First-principles data

r2SCAN gives a Nb_Re center in ReSrO3 (C2/m) (1 of 6 replaced) a total magnetic moment per cell of 2 Bohr magnetons and a maximum site-projected spin moment of 0.646 Bohr magnetons.
HSE06 gives a (10-10) thin film of Sn3Ni2RhSc3 (~13 Å thick, indexed on the ordered crystal's axes, outermost Sc replaced by Ti) a density of states within about 0.2 eV of the Fermi energy of 0.246 states/eV per atom, a spin polarisation in the vicinity of the Fermi level of 23.79 % and a maximum site-projected spin moment of 0.992 Bohr magnetons.
HSE06 gives an O_i^0 center in V2Ta4C3 (P3m1) (36 atoms per supercell) a density of states within about 0.4 eV of the Fermi energy of 0.331 states/eV per atom.
vdW-DF-cx gives the (110) surface of AlOsMoLi (F-43m) (slab thickness = 8.5 Å) a work function φ of 3.74 eV.
r2SCAN+D3(BJ)+SOC gives SnPd6Ca2 (P-3m1) an average volume per atom of 18.6 A^3/atom.
r2SCAN predicts that Ca substituting for Ag in AgBi2O3F (P21/m) (1 in 4) has a unit-cell parameter a of 7.648 Å, a b of 3.601 Å, a cell parameter along the c axis of 8.605 Å, a mean dopant–neighbour distance over the 2 closest atoms of 2.250 Å and a relative variation of the volume per atom of 0.691 %.
SCAN+rVV10 gives the (100) surface of Al5Ni4Co (C2/m) (slab thickness = 11.7 Å) a density of states within about 0.2 eV of the Fermi energy of 0.504 states/eV per atom.
PBEsol predicts that the (10-10) surface of CdCaCs2I6 (P-3m1) (slab thickness = 7.1 Å) has a valence band maximum below the vacuum level of 5.46 eV.
r2SCAN gives a Bi_Mg center in Mg2C3 (magnesium sesquicarbide) (Pnnm) (1 of 16 replaced) a unit-cell parameter a of 5.328 Å, a b of 6.479 Å, a cell parameter along the c axis of 3.774 Å, a mean dopant–neighbour distance over the 5 closest atoms of 2.615 Å and a relative variation of the volume per atom of 3.961 %.
DD-RSH-CAM gives AlN (aluminum nitride) a calculated widest DOS gap near the Fermi level EF of 6.670 eV and a calculated energy gap between occupied and unoccupied states of 6.670 eV. Experiment gives AlN (P63mc) a band gap of 6.2 eV (2H, direct).
SCAN+rVV10 predicts that the (010) surface of GaSc4N5 (Immm) (slab thickness = 4.5 Å) has a calculated min. direct gap of 1.384 eV.
HSE06 predicts that the (110) surface of TaTiMg (P4/nmm) (slab thickness = 9.2 Å) (remark: doubtful: it includes the strain energy of another functional's geometry) has a surface energy per unit area of 1.79 J/m².
r2SCAN+D3(BJ) predicts that a Se_S^0 center (site 3 of 3) in Pt4TiS3Se7 (P3m1) (45 atoms per supercell) (remark: doubtful: the average over energy may be far from the value at the Fermi level itself, and can even change the other way) has a density of states within about 0.4 eV of the Fermi energy of 0.203 states/eV per atom.
PBEsol predicts that a Fe_Co center in CoLa4Mg (F-43m) (1 of 4 replaced) has a density of states within about 0.4 eV of the Fermi energy of 1.134 states/eV per atom.
LDA predicts that the (001) surface of GeSi3 (Pmmn) (5.5 Å film, hydrogen-capped) has a valence band maximum below the vacuum level of 5.34 eV.
HSE06 gives a (110) thin film of AgAu8 (thickness ≈ 12 Å, indexed as {100} in the underlying cubic cell, Cu substituted for the outermost Au) a density of states within about 0.2 eV of the Fermi energy of 0.254 states/eV per atom.
HSEsol gives AlMo (Fd-3m) (remark: doubtful) a Fermi velocity averaged over the Fermi surface of 5.769 10⁵ m/s.
HISS gives the (100) surface of GaCuPt2Sr (I-4m2) (slab thickness = 8.3 Å) a work function φ of 3.56 eV.
PBEsol gives the (001) surface of InNiO3 (Pnma) (5.1 Å film) a maximum site-projected spin moment of 0.652 Bohr magnetons.
PBEsol predicts that antiferroelectric NaCN (Pmmn) has an average volume per atom of 15.6 A^3/atom.
r2SCAN predicts that the (001) surface of MgRhIn2 (Cmcm) (12.6 Å film) has a surface energy per unit area of 1.03 J/m².
rVV10 predicts that a S_Pt^0 center (next to 5 Se and 1 Te) in Pt4SSe4Te3 (Cm) (24-atom supercell, referenced to the pure elements) (remark: doubtful: it relaxed to a cell whose proportions differ from the given one's by over 8%) has an energy of formation of 1.61 eV.
r2SCAN+D3(BJ) predicts that cubic tin dioxide (Pa-3) has a calculated widest DOS gap near the Fermi level EF of 1.674 eV and a calculated energy gap between occupied and unoccupied states of 1.674 eV. Experiment gives SnO2 (P42/mnm) a band gap of 3.5 eV (n-type electrode).
PBEsol predicts that a Mn_Cu center (next to 10 Cu and 2 Ge) in Cu8Ge (I4/mmm) (1 of 24 replaced) has a unit-cell parameter a of 7.635 Å, a cell parameter along the c axis of 3.634 Å, a mean dopant–neighbour distance over the 12 closest atoms of 2.565 Å and a relative variation of the volume per atom of 0.569 %.
vdW-DF3-opt2 predicts that the (100) surface of HgCd2S2Se (Cmc21) (slab thickness = 6.3 Å) has a calculated min. direct gap of 1.333 eV.
MACE-MPA-0 (machine-learned potential) gives AuV8 (I4/mmm) (remark: without LO-TO splitting) a highest-frequency Γ mode without LO–TO splitting of 254 cm⁻¹.
PBEsol gives the (010) surface of Bi2FeF8 (C2/m) (slab thickness = 7.3 Å) an E_vac − E_CBM of 3.71 eV.
r2SCAN predicts that a Mo_Ru center in AlRu2Nb (Fm-3m) (1 of 16 replaced) has a density of states within about 0.4 eV of the Fermi energy of 0.367 states/eV per atom.
MS-PBEl predicts that KAg3ZrSe4 (P-43m) has an average volume per atom of 30.9 A^3/atom.
PBEsol gives a Sn_Ge center in GaY8Ge3Te4 (R-3m) (1 of 6 replaced) a ΔE_sub of 0.58 eV.
PBEsol gives the (100) surface of AlB2As3 (I-4m2) (slab thickness = 3.5 Å) a surface energy per unit area of 0.74 J/m².
r2SCAN predicts that SnYb2Ge2 (P4/mbm) has a unit-cell parameter a of 7.351 Å. When it is measured, a = 7.403, c = 4.353 Å (single crystal, single-crystal XRD).